{"formula": "orthorhombic TiWMoAl₉", "sg": "Fmm2", "xc": "DFT-r2SCAN", "density of electronic states g(E) within roughly 0.4 eV on either side of the Fermi level [states/eV per atom]": 0.327}
{"formula": "monoclinic Ta₄MoS₃Se₇", "sg": "Cm", "case": "I_S defect (site 3 of 3), 1/9 substitution", "xc": "HSE06+D3(BJ)", "remark": "doubtful: the cells may differ in a second way, such as a distortion that only some of them made, so their differences needn't come from the stated change", "density of electronic states g(E) within roughly 0.4 eV on either side of the Fermi level [states/eV per atom]": 0.402}
{"formula": "tetragonal CaCu₂Bi₂O₄Se₂", "sg": "I4/mmm", "case": "V_Se⁰ defect, 33-atom simulation cell", "xc": "r2SCAN+D3(BJ)", "density of electronic states g(E) within roughly 0.4 eV on either side of the Fermi level [states/eV per atom]": 0.470}
{"formula": "Pd4Pt4Sn", "sg": "I4/mmm", "xc": "DFT-PBEsol", "density of electronic states g(E) within roughly 0.4 eV on either side of the Fermi level [states/eV per atom]": 1.019, "Pd₈Sn–Pt₈Sn mixing energy (I4/mmm endmembers as reference) [meV atom⁻¹]": 9.324}
{"formula": "trigonal CoPd", "sg": "P3m1", "xc": "DFT-r2SCAN", "density of electronic states g(E) within roughly 0.4 eV on either side of the Fermi level [states/eV per atom]": 0.816, "spin polarisation in the vicinity of the Fermi level [%]": -64.61, "highest spin magnetic moment among all atomic sites [μB]": 2.194, "expt.": "CoPd (alloy, Fm-3m): ordered moment 2 μB (for Co, neutron diffuse scattering)"}
{"formula": "monoclinic In₅N₂PAs₂", "sg": "Cm", "case": "Sb_As defect, 1/6 substitution", "xc": "DFT-PBEsol", "density of electronic states g(E) within roughly 0.4 eV on either side of the Fermi level [states/eV per atom]": 0.069}
{"formula": "tetragonal V₆Ga₂C", "sg": "I4/mmm", "case": "neutral vanadium antisite on the gallium site, 36-atom simulation cell", "xc": "TASK", "remark": "doubtful: the average over energy may be far from the value at the Fermi level itself, and can even change the other way", "density of electronic states g(E) within roughly 0.4 eV on either side of the Fermi level [states/eV per atom]": 0.704}
{"formula": "monoclinic WTaPt₂", "sg": "C2/m", "xc": "v2-sregTM", "density of electronic states g(E) within roughly 0.4 eV on either side of the Fermi level [states/eV per atom]": 0.654}
{"formula": "monoclinic NiAuSn₆", "sg": "C2/m", "case": "As_Sn defect (site 3 of 4), 1/24 substitution", "xc": "vdW-DF-C09", "density of electronic states g(E) within roughly 0.4 eV on either side of the Fermi level [states/eV per atom]": 0.473}
{"formula": "Hf4ZrTiN6", "sg": "P-1", "case": "Cl substituting for N (next to 6 Hf), 1 in 12", "xc": "GAM", "density of electronic states g(E) within roughly 0.4 eV on either side of the Fermi level [states/eV per atom]": 0.352}
{"formula": "tetragonal MnAlSi", "sg": "P4/nmm", "xc": "DFT-PBEsol", "density of electronic states g(E) within roughly 0.4 eV on either side of the Fermi level [states/eV per atom]": 0.542, "spin polarisation in the vicinity of the Fermi level [%]": -43.11, "highest spin magnetic moment among all atomic sites [μB]": 1.589}
{"formula": "orthorhombic Hf₃NbC₄", "sg": "Cmmm", "case": "Cᵢ⁰ defect, 32-atom simulation cell", "xc": "DFT-HSE06", "density of electronic states g(E) within roughly 0.4 eV on either side of the Fermi level [states/eV per atom]": 0.180}
{"formula": "CaScTiPt2", "sg": "I-4m2", "case": "Ta substituting for Sc, 1 in 5", "xc": "DFT-r2SCAN", "density of electronic states g(E) within roughly 0.4 eV on either side of the Fermi level [states/eV per atom]": 0.682}
{"formula": "hexagonal Pt₅In", "sg": "P6̄2m", "xc": "HISS", "density of electronic states g(E) within roughly 0.4 eV on either side of the Fermi level [states/eV per atom]": 0.721}
{"formula": "rhombohedral Mg₃Ga", "sg": "R3̄m", "case": "Ge_Ga defect (site 1 of 2), 1/8 substitution", "xc": "MS0", "density of electronic states g(E) within roughly 0.4 eV on either side of the Fermi level [states/eV per atom]": 0.368}
{"formula": "tetragonal MnGaGe", "sg": "P4/nmm", "case": "Pb_Ge defect, 25% Pb doping", "xc": "DFT (LDA)", "density of electronic states g(E) within roughly 0.4 eV on either side of the Fermi level [states/eV per atom]": 0.744, "spin polarisation in the vicinity of the Fermi level [%]": -13.70, "net μ_spin per cell [μB]": 9.101, "highest spin magnetic moment among all atomic sites [μB]": 2.357}
{"formula": "rhombohedral MgPd₅", "sg": "R32", "case": "Au_Pd defect (next to 2 Mg and 10 Pd), 1/20 substitution", "xc": "DFT-r2SCAN", "density of electronic states g(E) within roughly 0.4 eV on either side of the Fermi level [states/eV per atom]": 1.146}
{"formula": "Nb₂RhS₆", "case": "isolated sheet", "xc": "DFT-HSE06", "density of electronic states g(E) within roughly 0.4 eV on either side of the Fermi level [states/eV per atom]": 0.183}
{"formula": "tetragonal La₂Au₂Ga", "sg": "P4/mbm", "case": "Y_La defect, 1/12 substitution", "xc": "r2SCAN+SOC", "density of electronic states g(E) within roughly 0.4 eV on either side of the Fermi level [states/eV per atom]": 0.644}
{"formula": "Y3NiSn5", "sg": "P31m", "xc": "DFT-r2SCAN", "density of electronic states g(E) within roughly 0.4 eV on either side of the Fermi level [states/eV per atom]": 0.567}
{"formula": "monoclinic CoPt₄Ni₃Si₈", "sg": "Pm", "case": "Co_Pt⁰ defect (site 4 of 4), 32-atom simulation cell", "xc": "DFT-HSE06", "density of electronic states g(E) within roughly 0.4 eV on either side of the Fermi level [states/eV per atom]": 0.196}
{"formula": "γ-Nb4N3", "sg": "I4/mmm", "case": "Pb substituting for Nb (5-fold site), 1 in 20", "xc": "DFT-r2SCAN", "density of electronic states g(E) within roughly 0.4 eV on either side of the Fermi level [states/eV per atom]": 0.390}
{"formula": "cubic Pt₃Al", "sg": "Pm3̄m", "xc": "DFT-PBEsol", "density of electronic states g(E) within roughly 0.4 eV on either side of the Fermi level [states/eV per atom]": 0.575}
{"formula": "hexagonal TiCrC₂", "sg": "P6₃/mmc", "xc": "MS1", "density of electronic states g(E) within roughly 0.4 eV on either side of the Fermi level [states/eV per atom]": 0.202}